| Compound | Space group | System | Theory | Remark | Result | experiment |
|---|---|---|---|---|---|---|
| orthorhombic Ta<sub>3</sub>NbWMo<sub>3</sub> | #35 | +1% biaxial strain parallel to (001) | r²SCAN+rVV10 | - | density of states N(E) averaged over approximately E<sub>F</sub> ± 0.2 eV 0.705 states/eV per atom | - |
| B4 MgO | - | ε_[1-100] = -2.4%, uniaxial | DFT-PBE | without LO-TO splitting | top zone-centre optical mode 522 cm⁻¹ | unstrained MgO (rocksalt, Fm-3m): highest zone-centre phonon 396 cm⁻¹ (single crystal, 300 K, infrared spectroscopic ellipsometry) |
| monoclinic Ag<sub>4</sub>GeCS<sub>6</sub> | #8 | - | DFT-r2SCAN | - | frequency of the lowest Γ-point optical mode (negative values denote imaginary frequencies) 15.91 cm⁻¹ | - |
| rhombohedral Fe<sub>2</sub>Co<sub>4</sub>InAl | #166 | +3.6% biaxial strain parallel to (0001) | DFT-PBE | - | maximum local spin moment 2.801 μ_B; E<sub>strained</sub> − E<sub>unstrained</sub> 33.26 meV/atom; mean in-plane normal stress in the tension-positive convention 11.20 GPa | - |
| rhombohedral Li<sub>2</sub>NiMn<sub>3</sub>O<sub>8</sub> | #166 | +1% biaxial strain parallel to (0001) | PBE+U | not the ground state; doubtful: it includes the strain energy of another functional's geometry | E<sub>strained</sub> − E<sub>unstrained</sub> -3.561 meV/atom | - |
| Pt3Zn3Sn2 | Pmm2 | - | PET-MAD-S 1.6 (machine-learned potential) | - | cell volume per atom 17.1 Å^3/atom | - |
| tetragonal LuPd<sub>4</sub>P<sub>2</sub> | #136 | - | SCAN | - | calculated bandgap 0.00 eV | - |
| tetragonal Pb<sub>2</sub>ZrTiO<sub>6</sub> | #99 | ε_[100] = -1%, uniaxial | DFT-PBE | doubtful | hole effective mass m<sub>h</sub>* harmonically averaged over directions 0.573 m_e | - |
| tetragonal CoRuAl<sub>2</sub> | #123 | - | DFT-PBEsol | - | Debye temperature (elastic) 578.8 K | - |
| orthorhombic ordered Sn<sub>0.5</sub>Ge<sub>0.5</sub>O<sub>2</sub> | #65 | pressure: 7.5 GPa | SevenNet-l3i5 (machine-learned potential) | - | cell volume per atom 10.8 Å^3/atom | - |
| cubic ordered Sn<sub>0.125</sub>Ge<sub>0.875</sub> | #215 | - | MACE-MPA-0 (machine-learned potential) | - | cell volume per atom 24.7 Å^3/atom | - |
| Zr3NiGe3 | C2/m | - | DFT-PBE | - | total magnetic moment per atom 0.00 μB per atom | - |
| rhombohedral ordered Hg<sub>0.5</sub>Zn<sub>0.5</sub>Te | #160 | +1.5% [1-100]/[0001] shear strain | DFT-r2SCAN | - | E<sub>strained</sub> − E<sub>unstrained</sub> 0.367 meV/atom; σ<sub>shear</sub> 0.240 GPa | - |
| tetragonal ordered MgSe<sub>0.5</sub>S<sub>0.5</sub> | #123 | - | PET-OMat-S (machine-learned potential) | - | enthalpy of formation -1.31 eV per atom | - |
| α-LiGaO2 | R-3m | - | PBE0@PBE | - | calculated bandgap 6.47 eV | LiGaO2 (orthorhombic, Pna21): band gap 5.6 eV |
| cubic Mg<sub>4</sub>SnSiO<sub>8</sub> | #216 | - | SCAN | - | enthalpy of formation -2.81 eV per atom | - |